Simulation summary

crystal	symmetry	system	theory	result	observed
ZnSe	P42/mnm	-0.75% biaxial strain in the (100) plane	HSE06	electron effective mass 0.14 m_0	unstrained ZnSe (phase not stated): electron mass = 0.16 m_e (4.2 K, photoluminescence)
alpha-oxygen (O)	-	under 3 GPa pressure	HSE06+D3	maximum first-shell bond length around oxygen 1.208 Å; relative volume change -24.97 %	-
LaVS₄	I4₁/a	-	PBEsol	bulk modulus 67 GPa	-
BaTiSe3	P3m1	-	LAK	electron effective mass 1.07 m_0	-
Ag₅Zn₃	P2/m	-	MACE-MPA-0 (machine-learned potential)	formation energy per atom -0.04 eV per atom	-
WPd7	Fm-3m	-	r²SCAN	computed E_gap 0.00 eV	-
Ga₄Al₂NSb₅	Pm	-	r²SCAN	V/N 25.8 A^3/atom	-
β-SnSe	Cmcm	-3% biaxial strain in the (001) plane	M06-SX	computed E_gap 0.62 eV	unstrained SnSe (orthorhombic GeS type, Pnma): band gap = 0.9 eV
Cu₂CdTiSe₄	Fmm2	-	mBJ	computed E_gap 0.82 eV	-
ordered CsPbI₀.₇₅Cl₂.₂₅	Pm	under biaxial strain of +3% in the (100) plane	r²SCAN	maximum first-shell bond length around lead 3.466 Å; out-of-plane strain ε⊥ for the (100) orientation -3.075 %	-
ordered TiCl₁.₅Br₁.₅	Amm2	under biaxial strain of +3% in the (010) plane	r2SCAN+D3(BJ)	unit-cell parameter a 5.986 Å; unit-cell parameter b 10.93 Å; unit cell dimension c 6.631 Å; density 3.381 g/cc; average distance from each atom to its closest neighbor 2.467 Å; smallest first-neighbour distance of bromine 2.519 Å	-
double perovskite LiLa₂NbO₆	-	-	PBEsol	frequency of the lowest Γ-point optical mode (negative values denote imaginary frequencies) 69.00 1/cm; mean electronic dielectric constant ε∞ 5.028; n_avg (long-wavelength limit, mean over directions) 2.242	-
RaPdCl₆	R-3m	-	r²SCAN	elastic stiffness c13 18.89 GPa; elastic stiffness c33 71.33 GPa; elastic stiffness c44 13.58 GPa; νH 0.306; longitudinal acoustic velocity (polycrystalline average) 3.109 km/s; vt (polycrystal) 1.643 km/s	-
Y₃RhPd₂Ga₃	P-62m	fixed Sc₃RhPd₂Ga₃ cell	r²SCAN	density of states within about 0.2 eV of the Fermi energy 0.543 states/eV per atom	-
KIn₃As₂Se₂	P-4m2	-	HSE06	computed lowest direct bandgap 1.109 eV	-
YScN₂	C2/m	-4.5% uniaxial strain parallel to [010]	r²SCAN	energy relative to the unstrained structure 30.42 meV/atom; tension-positive uniaxial stress -16.69 GPa	-